{"formula": "VGe2", "sg": "#139", "xc": "SevenNet-0 (machine-learned potential)", "E_form [eV/atom]": -0.1}
{"formula": "Bi4O4TeSe", "sg": "Cmmm", "xc": "PET-OMAD-S (machine-learned potential)", "transverse acoustic velocity v_T in polycrystalline form [km/s]": 1.750, "elastic Debye temperature θ_D [K]": 218.8}
{"formula": "IrRh2Al3", "sg": "#65", "xc": "DFT-PBEsol", "calculated band gap E_g [eV]": 0.0}
{"formula": "SrCaAuBi", "sg": "F-43m", "xc": "DFT (r2SCAN)", "remark": "without LO-TO splitting", "maximum zone-center phonon frequency (no LO-TO splitting) [cm-1]": 146}
{"formula": "PbGa2S2Se2", "sg": "Cccm", "xc": "DFT-PBEsol", "CBM effective mass [m0]": 0.34}
{"formula": "PdCu2", "sg": "#12", "case": "at 8 GPa", "xc": "r²SCAN+D3(BJ)", "average DOS within approximately ±0.2 eV of the Fermi level [states/eV per atom]": 0.299}
{"formula": "Ti2W", "sg": "#164", "xc": "DFT-PBEsol", "calculated band gap E_g [eV]": 0.0}
{"formula": "TiCuPtAl", "sg": "#216", "xc": "DFT (r2SCAN)", "remark": "without LO-TO splitting", "maximum zone-center phonon frequency (no LO-TO splitting) [cm-1]": 288}
{"formula": "PtGaSi", "sg": "#216", "xc": "SG4", "bulk modulus B [GPa]": 152}
{"formula": "AgHf2Ti", "sg": "P4/mmm", "xc": "hybrid DFT (HSE06)", "elastic stiffness coefficient c13 [GPa]": 92.73, "elastic stiffness coefficient c33 [GPa]": 160.1, "elastic stiffness coefficient c44 [GPa]": 73.52, "Hill-averaged Poisson ratio": 0.279, "speed of sound (longitudinal, polycrystalline) [km/s]": 4.210, "transverse acoustic velocity v_T in polycrystalline form [km/s]": 2.332}
{"formula": "Ba3Ti2S7", "sg": "I4/mmm", "case": "at 0.5 GPa", "xc": "PET-OMAD-S (machine-learned potential)", "mean atomic volume [Å³/atom]": 23}
{"formula": "TaN", "sg": "#221", "xc": "DFT-PBEsol", "bulk modulus B [GPa]": 297, "experiment": "TaN (phase not stated): bulk modulus 288 GPa"}
{"formula": "Cu2GaZn3", "sg": "#115", "xc": "r²SCAN+rVV10", "average DOS within approximately ±0.2 eV of the Fermi level [states/eV per atom]": 0.302}
{"formula": "NaAuC2", "sg": "#123", "xc": "DFT-PBEsol", "remark": "without LO-TO splitting", "maximum zone-center phonon frequency (no LO-TO splitting) [cm-1]": 2002, "experiment": "highest zone-centre phonon 1997 cm⁻¹ (powder, Raman)"}
{"formula": "B2Al4P5As", "sg": "P3m1", "xc": "DFT-PBEsol", "calculated band gap E_g [eV]": 0.5}
{"formula": "SrHg2Al2", "sg": "I4/mmm", "xc": "DFT (r2SCAN)", "calculated band gap E_g [eV]": 0.0}
{"formula": "KP3", "sg": "#140", "case": "on the lattice of RbP3", "xc": "hybrid DFT (HSE06)", "calculated band gap E_g [eV]": 1.9}
{"formula": "Ta3Ti3N4", "sg": "P4mm", "xc": "DFT (r2SCAN)", "E_form [eV/atom]": -1.2}
{"formula": "LiCd2GaTe4", "sg": "#121", "case": "at 1.5 GPa", "xc": "DFT-PBEsol", "remark": "without LO-TO splitting", "maximum zone-center phonon frequency (no LO-TO splitting) [cm-1]": 343}
{"formula": "BaCa3Te4", "sg": "#123", "xc": "hybrid DFT (HSE06)", "calculated minimum direct band gap [eV]": 2.214}
{"formula": "PtGe", "sg": "#44", "xc": "SCAN+rVV10", "average DOS within approximately ±0.4 eV of the Fermi level [states/eV per atom]": 0.431}
{"formula": "SrZrPd2", "sg": "#123", "case": "-1.5% biaxial strain in the (001) plane, other dimensions held", "xc": "DFT-PBEsol", "remark": "doubtful", "avg. Fermi velocity v_F [10⁵ m/s]": 4.109}
{"formula": "TiNi2Al3", "sg": "P4/mmm", "xc": "DFT (r2SCAN)", "average DOS within approximately ±0.4 eV of the Fermi level [states/eV per atom]": 0.530}
{"formula": "BaWF6", "sg": "#225", "case": "-2% uniaxial strain along [001]", "xc": "SevenNet-l3i5 (machine-learned potential)", "remark": "without LO-TO splitting", "maximum zone-center phonon frequency (no LO-TO splitting) [cm-1]": 613}
{"formula": "SrLiSi", "sg": "#194", "xc": "HISS", "bulk modulus B [GPa]": 35}
{"formula": "K2NaSb", "sg": "F-43m", "xc": "DFT-PBEsol", "lowest optical phonon frequency at Γ (imaginary shown as negative) [cm-1]": 76.67, "refractive index difference n_e − n_o": 0.000}
{"formula": "Al5AsSb4", "sg": "#160", "case": "at 1.5 GPa", "xc": "DFT-PBEsol", "remark": "without LO-TO splitting", "maximum zone-center phonon frequency (no LO-TO splitting) [cm-1]": 362}
{"formula": "CdHgSe2", "sg": "#8", "xc": "hybrid DFT (HSE06)", "mean atomic volume [Å³/atom]": 29}
{"formula": "Ta2B", "sg": "#160", "xc": "DFT (r2SCAN)", "ρ [g/cc]": 14.71, "avg. NN distance r_NN [Å]": 2.380, "lattice parameter a [Å]": 3.014, "lattice parameter c [Å]": 32.09, "average Ta-site bond length (first coordination sphere) [Å]": 2.809, "experiment": "Ta2B (C16, tetragonal, I4/mcm): density 15.18 g/cm³ (calculated from the unit cell)"}
{"formula": "Si7Ge9", "sg": "#156", "case": "+0.8% uniaxial strain along [0001]", "xc": "hybrid DFT (HSE06)", "calculated band gap E_g [eV]": 0.7}
{"formula": "akimotoite (MgSiO3)", "sg": "#148", "case": "+4.5% uniaxial strain along [0001], other dimensions held", "xc": "N12-SX", "calculated minimum direct band gap [eV]": 8.184, "experiment": "unstrained MgSiO3 (enstatite, Pbca): band gap 8.8 eV (300 K, normal-incidence specular reflectance)"}
{"formula": "ZrTi3Ge2", "sg": "I4mm", "xc": "DFT (r2SCAN)", "average DOS within approximately ±0.2 eV of the Fermi level [states/eV per atom]": 0.955, "free-carrier plasma energy averaged over all directions [eV]": 3.710, "basal-plane Drude plasma energy ħω_p [eV]": 3.874, "intraband plasma frequency ω_p (E ∥ c) [eV]": 3.358, "(ρλ)_avg over directions [10⁻¹⁶ Ω m²]": 11.36, "in-plane ρ_0 × λ (⊥ c) [10⁻¹⁶ Ω m²]": 10.42}